hexagonal BiMg2Fe3O9 (space group #182) by r2SCAN+U → atomic volume 11.3 Å³ per atom
monoclinic CuCrO(AsO4) (space group #15) by r2SCAN → atomic volume 11.2 Å³ per atom
monoclinic Nb2V3Sb4 (space group #12) by r2SCAN → atomic volume 20.3 Å³ per atom
CaHf5Pd (space group Pmma) by r2SCAN → atomic volume 22.2 Å³ per atom
orthorhombic CuNiFeS4 (space group #74) by r2SCAN+rVV10 → atomic volume 16.1 Å³ per atom
Au2SnMoS6 (space group Pm) by r2SCAN+rVV10 → atomic volume 21.7 Å³ per atom
hexagonal MoGe3P5 (space group #194) by r2SCAN+rVV10 → atomic volume 19.9 Å³ per atom
cubic Ni4BeSi7 (space group #215) by r2SCAN → atomic volume 12.6 Å³ per atom
Sc2MnAlBi (space group P-6m2) by r2SCAN+rVV10 → atomic volume 22.3 Å³ per atom
rhombohedral CuFe(BO3)2 (space group #148) by r2SCANh → atomic volume 8.6 Å³ per atom
Sr2Bi3RuO12 (space group P-1) by r2SCAN → atomic volume 14.1 Å³ per atom
AsF5 (space group P63/mmc) by r2SCAN → atomic volume 14.7 Å³ per atom; vs observed: volume = 15.42 Å³/atom (diffraction)
Bi4OTe3IF3 (space group P3m1) by r2SCAN → atomic volume 25.9 Å³ per atom
monoclinic ZrSnO3 (space group #14) by r2SCAN+rVV10 → atomic volume 14.4 Å³ per atom
tetragonal Al2ZrS5 (space group #119) by r2SCAN+rVV10 → atomic volume 20.2 Å³ per atom
monoclinic HgZn3Se3S (space group #8) by r2SCAN+rVV10 → atomic volume 23.1 Å³ per atom